| compound | space group | system | observed | theory | remark | result |
|---|---|---|---|---|---|---|
| SiSbSe<sub>3</sub> | R-3 | - | - | r²SCAN+D3(BJ) | - | electron effective mass 0.18 m_0 |
| Ni<sub>4</sub>CoFe<sub>5</sub> | P4/mmm | - | - | DFT (PBEsol) | - | atomic volume 10.8 Å³/atom |
| CuCs<sub>5</sub>Sb<sub>2</sub> | R-3m | - | - | MACE-MPA-0+D3(BJ) (machine-learned potential) | - | bulk modulus 15 GPa |
| (10-10)-oriented ZnAg<sub>6</sub>Ca<sub>2</sub> surface | P-3m1 | 10.1-Å-thick slab | - | DFT (PBEsol) | doubtful | DOS near E<sub>F</sub> (about ±0.2 eV) 0.421 states/eV per atom |
| Al<sub>2</sub>LaBaO<sub>6</sub> | Fm-3m | neutral lanthanum monovacancy (V<sub>La</sub>), 40-atom cell, μ<sub>i</sub> = μ<sub>i</sub>(pure element) | - | r²SCAN+D3(BJ)-ATM | - | E<sub>form</sub> 13.88 eV |
| W2IrRh | I4/mmm | (100) surface, 3.9 Å film | - | BLYP | - | DOS near E<sub>F</sub> (about ±0.2 eV) 0.973 states/eV per atom |
| GaCu<sub>2</sub>Y<sub>2</sub> | Immm | - | - | DFT (r2SCAN) | - | atomic volume 19.6 Å³/atom |
| TiSi2-type titanium digermanide | - | - | volume 15.97 Å³/atom (diffraction) | DFT (r2SCAN) | - | atomic volume 15.8 Å³/atom |
| Al<sub>3</sub>Ga<sub>3</sub>P<sub>4</sub>As<sub>2</sub> | P3m1 | neutral aluminum monovacancy (V<sub>Al</sub>) (site 3 of 3), 48-atom cell, μ<sub>i</sub> = μ<sub>i</sub>(pure element) | - | TM | doubtful: it includes the strain energy of another functional's geometry | E<sub>form</sub> 3.73 eV |
| (11-20)-oriented IrLa<sub>2</sub>Ca surface | R-3m | 6.2-Å-thick slab | - | DFT (r2SCAN) | - | work function φ 2.78 eV |
| Al3MnY3Si2 | P-62m, No. 189 | - | - | DFT (r2SCAN) | not the ground state; doubtful | Voigt–Reuss–Hill shear modulus 72.67 GPa; E<sub>VRH</sub> 171.9 GPa; elastic modulus C<sub>11</sub> 165.6 GPa; elastic modulus C<sub>12</sub> 44.04 GPa; elastic modulus C<sub>13</sub> 54.26 GPa; elastic modulus C<sub>33</sub> 178.5 GPa |
| TiZrBa<sub>2</sub>N<sub>4</sub> | P4mm | - | - | r²SCAN+rVV10 | - | calculated widest gap in the density of states around E<sub>F</sub> 1.177 eV; calculated gap between the highest occupied and lowest unoccupied levels 1.177 eV |
| In<sub>4</sub>Ti<sub>15</sub>ScC<sub>8</sub>P<sub>4</sub> | P3m1 | - | - | DFT (r2SCAN) | - | unit-cell edge length a 6.344 Å; c 12.87 Å |
| TaZrHf<sub>2</sub>S<sub>8</sub> | C2/m | sheet, 1L nanosheet | - | HISS+SOC | - | calculated energy gap 0.00 eV |
| Ga<sub>8</sub>Ir<sub>4</sub>FeMn | C2/m | - | - | hybrid DFT (HSE06) | - | net magnetic moment μ 0.44 μB per atom |
| RbKAgAs | P21/m | - | - | DFT (PBEsol) | doubtful | hole conductivity effective mass (directional harmonic mean) 2.596 m_0 |
| Mn2Fe3Ni2 | C2/m | (100) surface, 14.8 Å film | - | DFT (r2SCAN) | not the ground state | DOS near E<sub>F</sub> (about ±0.2 eV) 0.819 states/eV per atom; spin polarisation of the electronic states near the Fermi level -34.26 %; maximum local spin moment 3.380 Bohr magnetons |
| Ga<sub>3</sub>AlHgSb<sub>4</sub>Te | Pm | - | - | DFT (r2SCAN) | - | hole conductivity effective mass (directional harmonic mean) 0.076 m_0; mixing energy relative to HgGa<sub>4</sub>Sb<sub>4</sub>Te and HgAl<sub>4</sub>Sb<sub>4</sub>Te in the R3m structure -0.811 meV/atom |
| SnVSSe<sub>3</sub> | Pm | sheet, 2-layer-thick film | - | DFT (r2SCAN) | doubtful | work function φ 5.83 eV |
| 6R-tantalum disulfide | - | - | - | rev-vdW-DF2 | - | DOS near E<sub>F</sub> (about ±0.4 eV) 0.522 states/eV per atom |
| (001)-oriented Sn<sub>3</sub>GaSc<sub>2</sub> surface | I4<sub>1</sub>/amd | 7.5-Å-thick slab | - | r²SCAN+D3(BJ) | - | specific surface energy 1.19 J/m² |
| AuAg4Al | Cmmm | (100) surface, 7.8 Å film | - | WC | - | DOS near E<sub>F</sub> (about ±0.2 eV) 0.368 states/eV per atom |
| W<sub>3</sub>NbS<sub>7</sub>Se | Cm | neutral sulfur monovacancy (V<sub>S</sub>) (site 6 of 7), 24-atom cell, μ<sub>i</sub> = μ<sub>i</sub>(pure element) | - | r²SCAN+D3(BJ)-ATM | - | E<sub>form</sub> 3.13 eV |
| Ta8Zn | - | (110) film, about 14 Å thick, with Ti for the outermost Ta | - | DFT (r2SCAN) | doubtful | work function φ 3.85 eV |
| AlGaNiO<sub>4</sub> | Imma | neutral antisite gallium on the nickel sublattice (Ga<sub>Ni</sub>), supercell of 28 atoms | - | hybrid DFT (HSE06) | not the ground state; doubtful: the moment doesn't fit the electron count, so bands are partly filled on this k-mesh | calculated widest gap in the density of states around E<sub>F</sub> 3.107 eV; calculated gap between the highest occupied and lowest unoccupied levels 0.000 eV; total spin moment m<sub>s</sub> of the cell 5.5 Bohr magnetons; maximum local spin moment 1.658 Bohr magnetons |
| K<sub>2</sub>TeSe<sub>3</sub> | P2<sub>1</sub>/c | substitutional antimony impurity at the selenium site (Sb<sub>Se</sub>) (site 3 of 3), 1 of 12 replaced | - | DFT (PBEsol) | doubtful | substitutional energy 0.59 eV |
| Cu<sub>2</sub>STe | P4mm | substitutional bromine impurity at the sulfur site (Br<sub>S</sub>), 25% Br doping | - | PBEsol+D3(BJ) | - | DOS near E<sub>F</sub> (about ±0.4 eV) 0.548 states/eV per atom |
| (100)-oriented KH<sub>2</sub>MnPO<sub>5</sub> surface | Pmn2<sub>1</sub> | 8.5-Å-thick slab | - | hybrid DFT (HSE06) | not the ground state | net magnetic moment μ 0.50 μB per atom |
| Sc6SnGeN | F-43m | - | - | PET-MAD-S 1.6 (machine-learned potential) | - | bulk modulus 83 GPa |
| Pb4STeSe2 | P21/m | - | - | hybrid DFT (HSE06) | - | mixing energy relative to Pb<sub>4</sub>SSe<sub>3</sub> and Pb<sub>4</sub>STe<sub>3</sub> in the R-3m structure 8.705 meV/atom |
| (11-20)-oriented InAg<sub>3</sub>Au surface | R3m | 10.4-Å-thick slab | - | DFT (PBEsol) | - | DOS near E<sub>F</sub> (about ±0.2 eV) 0.374 states/eV per atom |
| (100)-oriented MoNbN surface | P4/nmm | 10.8-Å-thick slab | - | DFT-LDA | - | DOS near E<sub>F</sub> (about ±0.2 eV) 0.537 states/eV per atom |